compound  symmetry  case  functional  remark  result  experimental value
InPtTa  F-43m  -  MS2  -  mean electron effective mass 0.33 m_e  -
Zn3MgLi4As4  P-43m  -  DFT (PBEsol)  -  birefringence (extraordinary less ordinary index) 0.000  -
Al2CuAgTe4  I-42m  -  HSE06 hybrid DFT  -  formation energy -0.48 eV/atom  -
MgZr2  I4/mmm  constrained to the Zr2Cd lattice  DFT (PBEsol)  -  phonon-limited resistivity at 300 K 33.9 μΩ cm  -
TiAs2O6H2  P-3  on the lattice of TiAs2O6F2  HSE06+D3(BJ)  -  lowest optical phonon at the zone centre (negative if imaginary) 95.64 cm⁻¹  -
PtNbSi2  P4/nmm  constrained to the NbNiSi2 lattice  optB86b-vdW  -  density of states within about 0.2 eV of the Fermi level 0.451 states/eV per atom  -
3R delafossite CuYO2  -  -  SCAN+rVV10  -  calculated band gap 2.94 eV  CuYO2 (phase not stated): optical gap = 3.5 eV
GaIn2Ag3Pd3Pt3  Cmm2  -  HSE06 hybrid DFT  -  density of states within about 0.4 eV of the Fermi level 0.243 states/eV per atom  -
NiRhNb  I4mm  constrained to the NbRhAu lattice  HSE06 hybrid DFT  -  calculated band gap 0.00 eV  -
CdLiTeI  R3m  -  r2SCAN meta-GGA  -  volume 34.6 Å³/atom  -
Mn3V6Ti2Hf  Immm  (001) in-plane biaxial strain of -2.4%  PET-OMat-S (machine-learned potential)  -  volume 13.4 Å³/atom  -
HgCd3Sb4As4  R3m  (0001) in-plane biaxial strain of +1.5%  CHGNet 0.3.0 (machine-learned potential)  doubtful: it relaxed to a cell whose proportions differ from the given one's by over 8%  energy relative to the unstrained cell 0.489 meV/atom; mean in-plane stress, positive in tension 0.210 GPa  -
Pd2Lu2Si  Immm  -  PET-OMAD-S (machine-learned potential)  without LO-TO splitting  highest zone-center phonon frequency 325 cm-1  -
KNO2  Amm2  -  MACE-MPA-0 (machine-learned potential)  doubtful: it relaxed to a cell whose proportions differ from the given one's by over 8%  formation energy -1.06 eV/atom  KNO2 (phase not stated): formation enthalpy = -370.3 kJ/mol (298 K)
Al3GaAs2PSb  Pm  -  MACE-MPA-0 (machine-learned potential)  -  volume 24.2 Å³/atom  -
cubic perovskite CrBaO3  -  -  r2SCAN meta-GGA  not the ground state  volume 12.0 Å³/atom  -
NiCuS2  P-4m2  -  r2SCAN+rVV10  -  bulk modulus 37 GPa  -
K2GeClBr3  Immm  -  r2SCAN meta-GGA  -  calculated band gap 1.28 eV  -
BeMgCsF5  P1  -  DD-RSH-CAM  -  calculated smallest direct gap 13.25 eV  -
In2Pd  R-3m  constrained to the AgIn2 lattice  HSE06 hybrid DFT  -  density of states within about 0.2 eV of the Fermi level 0.348 states/eV per atom; mean Fermi velocity 10.24 10⁵ m/s  -
CuCrTe4  P2/m  constrained to the CrAuTe4 lattice  DFT (PBEsol)  -  lowest optical phonon at the zone centre (negative if imaginary) 50.53 cm⁻¹  -
SnI2  R-3m  -  r2SCAN+rVV10  -  lowest optical phonon at the zone centre (negative if imaginary) 59.48 cm⁻¹; mean lattice thermal conductivity at 300 K 0.731 W/(m K); lattice thermal conductivity across the c axis at 300 K 0.899 W/(m K); lattice thermal conductivity along the c axis at 300 K 0.394 W/(m K); mean lattice thermal conductivity at 300 K with a single isotope of each element 0.732 W/(m K)  -
ScZnGaSi  Pmmm  on the lattice of ScZnGaAl  DFT (PBEsol)  doubtful  mean Fermi velocity 6.196 10⁵ m/s  -
AlB2P2As  Imm2  (100) in-plane biaxial strain of -0.5%  r2SCAN meta-GGA  -  lowest optical phonon at the zone centre (negative if imaginary) 126.3 cm⁻¹; mean lattice thermal conductivity at 300 K 81.91 W/(m K); mean lattice thermal conductivity at 300 K with a single isotope of each element 83.68 W/(m K)  -
Sc2Si  Cmcm  on the lattice of Y2Si  r2SCAN meta-GGA  -  mean distance to the nearest neighbour 2.908 Å; mean distance from the Sc site to its first shell of neighbours 3.281 Å  -
Cu2NiSc3  Cmmm  (001) in-plane biaxial strain of +1.5%  PET-OMat-S (machine-learned potential)  -  lowest optical phonon at the zone centre (negative if imaginary) 37.59 cm⁻¹  -
K4Cu4SeS3  Imm2  -  r2SCAN+D3(BJ)-ATM  -  calculated smallest direct gap 0.669 eV  -
PtCuPd4Fe2  Cmmm  under 4 GPa pressure  r2SCAN meta-GGA  -  longest distance from Pt to its first shell of neighbours 2.740 Å; change in volume -1.987 %  -
CdZn2Se2Te  Cmc2_1  -  r2SCAN-L  -  formation energy -0.68 eV/atom  -
alpha-Li2O  -  biaxially strained by +2.4% in the (110) plane, cell otherwise fixed  DFT (PBEsol)  -  lowest optical phonon at the zone centre (negative if imaginary) 383.4 cm⁻¹; mean electronic relative permittivity 2.960; long-wavelength refractive index (mean over directions) 1.720  unstrained Li2O (Fm-3m): electronic permittivity = 2.68 (infrared reflectivity), refractive index = 1.64 (at 590 nm)
Zn4HgSe2Te3  R3m  uniaxial [11-20] strain of +2.4%, laterally clamped  r2SCAN meta-GGA  without LO-TO splitting  highest zone-center phonon frequency 214 cm-1  -
LiRuO3  P21/m  -  TPSS  doubtful: it includes the strain energy of another functional's geometry  formation energy -1.24 eV/atom  -